| Formula | Symmetry | System | Theory | Remark | Result | experiment |
|---|---|---|---|---|---|---|
| C4Ta2TiV | P2/m | biaxially strained by +2% in the (001) plane | DFT-PBEsol | - | cell length a 5.385 Å; lattice parameter b 3.133 Å; c-axis length 5.274 Å; density 10.11 g cm⁻³; average nearest-neighbor distance 2.170 Å; minimum distance from C to its nearest neighbors 2.154 Å | - |
| GeN8Sn5 | I-4 | - | PET-OMat-S (machine-learned potential) | without LO-TO splitting | highest optical phonon frequency at Γ 721 1/cm | - |
| Ge2SbScTe5 | P3m1 | biaxially strained by -1.5% in the (0001) plane | rev-vdW-DF2 | - | volume per atom 28.6 Å³ per atom | - |
| Ga2Al2SnO8 | C2/m | +1% biaxial strain in the (001) plane | SevenNet-0 (machine-learned potential) | - | volume per atom 11.5 Å³ per atom | - |
| AlBN2 | P3m1 | - | MACE-MPA-0 (machine-learned potential) | - | volume per atom 8.3 Å³ per atom | - |
| Nb2W2Mo | I4/mmm | +4.5% biaxial strain in the (001) plane | DFT-PBE | - | calculated band gap 0.00 eV | - |
| GdCu5 | P6/mmm | -1% uniaxial strain along [11-20] | SevenNet-0 (machine-learned potential) | - | volume per atom 15.1 Å³ per atom | unstrained GdCu5 (P6/mmm): volume = 14.96 Å³/atom (diffraction) |
| C7Nb3Ta4 | R-3m | - | DFT-PBEsol | - | cell length a 3.142 Å; c-axis length 53.87 Å; density 11.75 g cm⁻³; average nearest-neighbor distance 2.215 Å; minimum distance from C to its nearest neighbors 2.207 Å; first-shell C bond distance (max.) 2.234 Å | - |
| BiSbSe3 | Immm | - | MACE-MPA-0 (machine-learned potential) | - | volume per atom 27.7 Å³ per atom | - |
| Al2CS | P3m1 | in the unit cell of Ga2CS | DFT-PBE | - | calculated smallest valence-to-conduction band gap at the same k-point 2.016 eV | - |
| C3GeSi4 | Amm2 | - | DFT (r2SCAN) | - | volume per atom 12.6 Å³ per atom | - |
| Al2NiRh | P4/mmm | - | MACE-MPA-0 (machine-learned potential) | - | volume per atom 12.8 Å³ per atom | - |
| Mo2ReS6 | P3m1 | biaxially strained by +1.5% in the (0001) plane | PBE+D3(BJ) | - | volume per atom 17.5 Å³ per atom | - |
| beryllium bromide (BeBr2) | Ibam | -2.4% [001] uniaxial strain | PBE+D3(BJ) | - | volume per atom 26.0 Å³ per atom | unstrained BeBr2 (Ibam): volume = 26.77 Å³/atom (diffraction) |
| face-centered tetragonal indium | - | external pressure of 8 GPa | DFT-PBE | - | basal-plane resistivity scaling figure of merit (ρ0λ) 6.754 10⁻¹⁶ Ω m²; out-of-plane (c-axis) ρλ product 6.122 10⁻¹⁶ Ω m² | - |
| Al3InO6 | R3 | biaxially strained by +1.5% in the (10-10) plane | DFT-PBE | - | volume per atom 9.9 Å³ per atom | - |
| Br6PbTi | - | two-dimensional crystal, uniaxial Δa/a0 = +0.8%, with a the shortest lattice vector | DFT (LDA) | - | calculated smallest valence-to-conduction band gap at the same k-point 1.413 eV | - |
| BrGe2IP2Sn2 | - | two-dimensional crystal, isotropic in-plane strain of -0.75% | hybrid DFT (HSE06) | doubtful | E_vac − E_CBM 4.08 eV | - |
| InLiSeTe | I212121 | +1.5% biaxial strain parallel to (001), zero out-of-plane strain | HSE06@PBE | - | calculated band gap 2.08 eV | - |
| BaOSSr | R3m | - | DFT-PBE | - | lowest optical phonon frequency at Γ (imaginary shown as negative) 74.76 1/cm; average ε∞ 4.628; long-wavelength refractive index n∞ averaged over polarisation directions 2.151; optical anisotropy Δn (ne − no) 0.002 | - |
| ClHg2P | P3m1 | in the unit cell of Cd2PCl | PET-MAD-S 1.6 (machine-learned potential) | - | lowest optical phonon frequency at Γ (imaginary shown as negative) 12.80 1/cm | - |
| Co2GeNi2Si3 | Pm | - | PET-OMat-S (machine-learned potential) | - | lowest optical phonon frequency at Γ (imaginary shown as negative) 137.1 1/cm | - |
| HfN4Si2 | Cc | - | DFT-PBEsol | - | ΔHf -1.19 eV per atom | - |
| Se6SnTaTi | P3m1 | external pressure of 4 GPa | vdW-DF-C09 | - | N(E) within ~0.2 eV of EF 0.344 states/eV per atom | - |